MgCu4Sn-type MgLuNi<sub>4</sub> by PET-OMat-S (machine-learned potential) -> Hill-averaged shear modulus G<sub>H</sub> 64.82 GPa, VRH-averaged elastic modulus E 167.2 GPa, stiffness matrix element C11 199.7 GPa, stiffness matrix element C12 98.71 GPa, stiffness matrix element C44 76.60 GPa, ν<sub>H</sub> 0.289
Mg2 Pb3 S3 Se2 [R-3m] by AM05 -> hole effective mass (harmonic mean over directions) 0.239 m0
In4GaAsSb4 [Imm2], -0.8% biaxial strain in the (001) plane by SOGGA (remark: doubtful) -> elastic strain energy 0.858 meV per atom
ordered MgTiIrIn<sub>0.5</sub>Al<sub>0.5</sub> [P-4m2], +0.5% biaxial strain parallel to (001) by HSEsol -> calculated minimum direct band gap 1.546 eV, optical transition energy (median) 3.224 eV
Cu2 Pb1 Se3 Te1 Zn1 [Cm] by PBEsol -> avg. NN distance at the Pb site (4 neighbors) 2.780 angstrom
rhombohedral double perovskite Ba<sub>2</sub>BiTaO<sub>6</sub>, [1-100]–[0001] shear strain: +3.6% by HSE06 -> calculated energy gap 3.57 eV [experimental value: Ba2BiTaO6 (R-3): band gap = 3.2 eV (film, 40 nm, optical absorption)]
C<sub>2</sub>H<sub>6</sub>Mg [P2<sub>1</sub>/c] by MS1 -> electron band mass 0.45 m0
ReCoIn [I4mm] by MACE-MPA-0 (machine-learned potential) -> Hill-averaged shear modulus G<sub>H</sub> 65.67 GPa, VRH-averaged elastic modulus E 173.1 GPa, stiffness matrix element C11 263.4 GPa, stiffness matrix element C12 107.3 GPa, stiffness matrix element C13 119.3 GPa, stiffness matrix element C33 211.6 GPa
ordered Hf<sub>0.25</sub>Zr<sub>0.25</sub>Ti<sub>0.5</sub>N [R3m], under an applied pressure of 9 GPa by r2SCAN -> mean atomic volume 10.4 Å³/atom
Au1 Ce1 O1 S1 [Cmme], [010]–[001] shear strain: +3.6% by HSE06 -> largest local spin magnetic moment μ<sub>spin</sub> 0.949 μB
Co4 Ga2 Ni1 Rh1 [R-3m] by SevenNet-l3i5 (machine-learned potential) -> stiffness matrix element C11 279.1 GPa, stiffness matrix element C12 147.8 GPa, stiffness matrix element C13 117.0 GPa, stiffness matrix element C33 292.5 GPa, stiffness matrix element C44 29.54 GPa
Cd2Zn3SSe4 [R3m] by r2SCAN+D3(BJ) -> calculated energy gap 1.30 eV
C<sub>14</sub>H<sub>10</sub>Br<sub>4</sub>FeS<sub>9</sub> [P-1] by r2SCAN+D3(BJ) -> largest local spin magnetic moment μ<sub>spin</sub> 3.844 μB
Al2 Mn1 O6 Ti1 [R3] by PBEsol+SOC (remark: not the ground state) -> largest local spin magnetic moment μ<sub>spin</sub> 4.354 μB, maximum absolute local orbital moment 0.001 μB
F6 Mn1 Ti1 [R-3] by PBEsol (remark: doubtful) -> electron band mass 3.13 m0
B1 C3 Ga4 V8 [R3m], +1.6% (0001) biaxial strain, out-of-plane dimension fixed by v2-sregTM -> calculated energy gap 0.00 eV